DFT results

r²SCAN predicts that TlReO4 (I4_1/amd, tetragonal) has an average volume per atom of 21 Å³ per atom. As measured, TlReO4 (P21/c) has a volume of 18.22 Å³/atom (diffraction).

r²SCAN predicts that Al2CrS4 (I-4) has an average volume per atom of 22 Å³ per atom.

r²SCAN+rVV10 gives KAuBr4 (C2/c, monoclinic) an average volume per atom of 31 Å³ per atom. As measured, KAuBr4 (P21/c) has a volume of 31.79 Å³/atom (293 K, diffraction).

HSE06 gives Cu2InAlS4 (I-4, tetragonal) an average volume per atom of 20 Å³ per atom.

PBE gives Fe2NiGa (P4_2/mmc, tetragonal) an average volume per atom of 12 Å³ per atom. In experiments on Fe2NiGa (Fm-3m), the volume is 12.07 Å³/atom (diffraction).

r²SCAN+U gives Ni2Al2O5 (C2/m, monoclinic) an average volume per atom of 9 Å³ per atom.

r²SCAN gives AgNiF3 (I4/mcm, tetragonal) an average volume per atom of 12 Å³ per atom.

r²SCAN predicts that LuRuIrSn (F-43m, cubic) has an average volume per atom of 17 Å³ per atom.